Simulation summary

Task: estimate the vdW-DF2 result for ZrTaV4 [F-43m] (1 + 1 superlattice).
Answer: transverse elastic wave velocity in the polycrystal 1.454 km/s and Debye temperature from elastic constants 193.1 K

Q: What does GGA-PBEsol give for V6PdPt [Pm-3] (1 + 1 superlattice)?
A: The transverse elastic wave velocity in the polycrystal is 3.239 km/s and the Debye temperature from elastic constants is 454.0 K.

Q: What does GGA-PBEsol give for LaCoInGaBi [No. 47] (SL with (m, n) = (1, 1))?
A: The transverse elastic wave velocity in the polycrystal is 1.980 km/s and the Debye temperature from elastic constants is 230.7 K.

Task: estimate the GGA-PBEsol result for CsGdSe₂ [No. 166].
Answer: transverse elastic wave velocity in the polycrystal 1.935 km/s and Debye temperature from elastic constants 201.8 K

Q: What does GGA-PBEsol give for CsRbCaMgSb₂ [No. 25] (SL with (m, n) = (1, 1))?
A: The transverse elastic wave velocity in the polycrystal is 1.675 km/s and the Debye temperature from elastic constants is 165.8 K.

Q: What does GGA-PBEsol give for ZrVPt₄Ga₂ [No. 187] (SL with (m, n) = (1, 1))?
A: The transverse elastic wave velocity in the polycrystal is 1.980 km/s and the Debye temperature from elastic constants is 263.6 K.

Q: What does GGA-PBEsol give for K₂Na₂PoTe [No. 99] (SL with (m, n) = (1, 1))?
A: The transverse elastic wave velocity in the polycrystal is 1.615 km/s and the Debye temperature from elastic constants is 163.1 K.

Task: estimate the GGA-PBEsol result for OsRuN₄ [No. 10] (SL with (m, n) = (1, 1)).
Answer: transverse elastic wave velocity in the polycrystal 4.438 km/s and Debye temperature from elastic constants 709.3 K

Task: estimate the GGA-PBEsol result for MgTaPtAu [No. 99] (SL with (m, n) = (1, 1)).
Answer: transverse elastic wave velocity in the polycrystal 2.112 km/s and Debye temperature from elastic constants 277.1 K

Task: estimate the GGA-PBEsol result for SrMgCoGa₂ [No. 123].
Answer: transverse elastic wave velocity in the polycrystal 2.692 km/s and Debye temperature from elastic constants 327.1 K

Task: estimate the HSE result for ordered Pd₂Te₀.₅S₀.₅ [No. 187] (SL with (m, n) = (1, 1)).
Answer: transverse elastic wave velocity in the polycrystal 1.421 km/s and Debye temperature from elastic constants 185.0 K

Q: What does LDA give for MnCrB₄ [No. 191] (SL with (m, n) = (2, 2)) (remark: doubtful)?
A: The transverse elastic wave velocity in the polycrystal is 5.760 km/s and the Debye temperature from elastic constants is 987.0 K.

Q: What does GGA-PBEsol give for Au₂InSn [No. 187] (SL with (m, n) = (1, 1))?
A: The transverse elastic wave velocity in the polycrystal is 1.382 km/s and the Debye temperature from elastic constants is 165.8 K.

Task: estimate the GGA-PBEsol result for Hf₄AgHgN₂ [No. 187] (SL with (m, n) = (1, 1)).
Answer: transverse elastic wave velocity in the polycrystal 2.157 km/s and Debye temperature from elastic constants 285.7 K

Q: What does HSE give for ordered Mo₀.₅W₀.₅Al₅ [No. 149] (SL with (m, n) = (1, 1))?
A: The transverse elastic wave velocity in the polycrystal is 4.659 km/s and the Debye temperature from elastic constants is 617.4 K.

Q: What does GGA-PBEsol give for Nb2IrPtSi2 [Pmc21] (1 + 1 superlattice)?
A: The transverse elastic wave velocity in the polycrystal is 3.186 km/s and the Debye temperature from elastic constants is 431.4 K.

Q: What does PET-OMat-S (machine-learned potential) give for B4SbAsP2 [Pm] (1 + 1 superlattice)?
A: The transverse elastic wave velocity in the polycrystal is 5.122 km/s and the Debye temperature from elastic constants is 698.0 K.

Task: estimate the GGA-PBEsol result for CaAuZn [No. 62].
Answer: transverse elastic wave velocity in the polycrystal 1.588 km/s and Debye temperature from elastic constants 194.4 K

Q: What does GGA-PBEsol give for L10 NiFe?
A: The transverse elastic wave velocity in the polycrystal is 3.423 km/s and the Debye temperature from elastic constants is 514.7 K.
In experiments on NiFe (alloy, Fm-3m), the Debye temperature is 419 K (from elastic constants, from low-temperature single-crystal elastic constants).

Q: What does GGA-PBEsol give for BAl₂PSb₂ [No. 44]?
A: The transverse elastic wave velocity in the polycrystal is 2.992 km/s and the Debye temperature from elastic constants is 354.3 K.

Task: estimate the GGA-PBEsol result for Ti₃SnN [No. 63].
Answer: transverse elastic wave velocity in the polycrystal 3.386 km/s and Debye temperature from elastic constants 460.1 K

Task: estimate the PET-MAD-S 1.6 (machine-learned potential) result for BSiGeAs [No. 24] (SL with (m, n) = (1, 1)).
Answer: transverse elastic wave velocity in the polycrystal 3.883 km/s and Debye temperature from elastic constants 496.9 K

Q: What does LDA give for LiBS2 [I-42d]?
A: The transverse elastic wave velocity in the polycrystal is 3.975 km/s and the Debye temperature from elastic constants is 546.8 K.

Task: estimate the r²SCAN result for ordered Al₀.₅Ga₀.₅N [No. 156] (SL with (m, n) = (3, 3)).
Answer: transverse elastic wave velocity in the polycrystal 5.079 km/s and Debye temperature from elastic constants 757.0 K